DFT results

We ran PBEsol on famatinite-type In₀.₇₅Ga₀.₂₅As (remark: without LO-TO splitting) and found that its highest optical phonon frequency at Γ is 242 cm-1.
We ran HSE06 on Pb₂HfTiO₆ (Imm2) (at 4 gigapascals) (remark: without LO-TO splitting) and found that its highest optical phonon frequency at Γ is 836 cm-1.
When FeCo₃Pt₂ (P2/m) is calculated with PBEsol (remark: without LO-TO splitting), the highest optical phonon frequency at Γ is 283 cm-1.
When Ta₈NiSi₃ (P422) is calculated with HSE06 (remark: without LO-TO splitting), the highest optical phonon frequency at Γ is 450 cm-1.
When CsKH₂I₄ (I422) is calculated with r2SCAN (remark: doubtful: two programs disagree under PBEsol; without LO-TO splitting), the highest optical phonon frequency at Γ is 756 cm-1.
When Sc₂InYN₄ (P2/m) is calculated with PBEsol (remark: without LO-TO splitting), the highest optical phonon frequency at Γ is 612 cm-1.
We ran PET-MAD-S 1.6 (machine-learned potential) on Cd2Si2AsP3 (C2) (remark: without LO-TO splitting) and found that its highest optical phonon frequency at Γ is 467 cm-1.
We ran PBEsol on ordered CdS₀.₈Te₀.₂ (I4̄m2) (remark: without LO-TO splitting) and found that its highest optical phonon frequency at Γ is 274 cm-1.
We ran r2SCAN on AgLi₂AsS₄ (I4̄2m) (remark: without LO-TO splitting) and found that its highest optical phonon frequency at Γ is 397 cm-1.
We ran PBEsol on BeHg₂Zn₂S₅ (R3m) (remark: without LO-TO splitting) and found that its highest optical phonon frequency at Γ is 604 cm-1.
When phi-AgIn₂ (biaxial ε∥ = -1.5%, (110) plane) is calculated with PBEsol (remark: without LO-TO splitting), the highest optical phonon frequency at Γ is 184 cm-1.
We ran PBEsol on Ti4PtLi (P4/mmm) (-1.6% biaxial strain in the (110) plane) (remark: without LO-TO splitting) and found that its highest optical phonon frequency at Γ is 409 cm-1.
When Ag₃SO₄F (P4̄3m) (uniaxial strain ∥ [110]: -3%) is calculated with PBEsol (remark: without LO-TO splitting), the highest optical phonon frequency at Γ is 1038 cm-1.
When SrPb₂Bi (P4/mmm) (biaxial ε∥ = +1.6%, (110) plane) is calculated with HSE06 (remark: without LO-TO splitting), the highest optical phonon frequency at Γ is 128 cm-1.
When tetragonal Cu₂CdGeSe₄ (uniaxial strain ∥ [100]: +1.6%) is calculated with PBEsol (remark: without LO-TO splitting), the highest optical phonon frequency at Γ is 259 cm-1. As measured, unstrained Cu2CdGeSe4 (Pmn21) has a highest zone-centre phonon of 277 cm⁻¹ (powder, 295 K, micro-Raman).
We ran MACE-MPA-0 (machine-learned potential) on La₄Pt₄Bi₃Sb (Imm2) (remark: without LO-TO splitting) and found that its highest optical phonon frequency at Γ is 178 cm-1.